Calculated properties

| Formula | Space group | System | Theory | Remark | Result | experiment |
|---|---|---|---|---|---|---|
| 3R-AgInO₂ | - | Y replacing In, on 1 of 7 sublattice sites | DSH | - | theoretical maximum bandgap in the neighbourhood of the Fermi energy 2.620 eV; theoretical gap between the highest occupied and lowest unoccupied levels 2.620 eV | AgInO2 (R-3m): optical gap 2.1 eV (from a Tauc plot, at an unstated temperature, by diffuse reflectance, on a powder) |
| In₂NbVO₈ | I-4 | - | HSE | - | theoretical E_g 3.61 eV | - |
| Si₂GeSn | Ama2 | - | rev-vdW-DF2 | - | theoretical E_g 0.00 eV | - |
| TiPdTe₄ | P-3m1 | neutral Ti on the Pd site, supercell size: 24 atoms, reference: pure elements | r2SCAN+rVV10 | - | formation energy -1.01 eV | - |
| MnPt₃O₈ | R-3m | - | r²SCAN | not the ground state | net magnetic moment μ 0.25 μ_B/atom | - |
| MgNiSi | P4/nmm | - | PET-OMat-S (machine-learned potential) | - | atomic volume 15.2 Å³/atom | - |
| Ba₈Sb₄OH₂ | I4/mmm | - | HSE | - | theoretical maximum bandgap in the neighbourhood of the Fermi energy 1.185 eV; theoretical gap between the highest occupied and lowest unoccupied levels 1.185 eV | - |
| NbZn₂Ga | P4/mmm | neutral Nb on the Ga site, supercell size: 32 atoms, reference: pure elements | PET-MAD-S 1.6 (machine-learned potential) | - | formation energy 1.30 eV | - |